Computed values

* BaSrCdF6 in Imm2: hybrid DFT (HSE06) calculated direct band gap 6.880 eV
* Ir2CuZn5 in I4/mmm: r2SCAN+rVV10 (remark: doubtful: the average over energy may be far from the value at the Fermi level itself, and can even change the other way) N(E) within ~0.2 eV of EF 0.352 states/eV per atom
* Pd2Ag3 in C2/m: DFT (r2SCAN) ρ 10.99 g cm⁻³, ⟨dNN⟩ 2.822 Å, cell parameter a 8.946 Å, lattice parameter b 4.030 Å, c-axis lattice parameter 6.323 Å, ∠(a, c) of the conventional cell 134.7 °
* Co2Pd5Pt in I4/mmm: DFT (PBEsol) bulk modulus 215 GPa
* L12 Ni3Fe in Pm-3m, -1.2% biaxial strain parallel to (001): EAM (force field) V/N 11.0 Å^3/atom [expt.: unstrained Ni3Fe (Pm-3m): volume 11.14 Å³/atom (diffraction)]
* LaLuP2 in P4/mmm: DFT (r2SCAN) N(E) within ~0.2 eV of EF 0.059 states/eV per atom
* WCo2Ni in P4/mmm: r2SCAN+rVV10 heat of formation 0.11 eV/atom
* Zr3Hf2AlC2 in P3m1: DFT-LDA (remark: doubtful: it includes the strain energy of another functional's geometry) heat of formation -0.59 eV/atom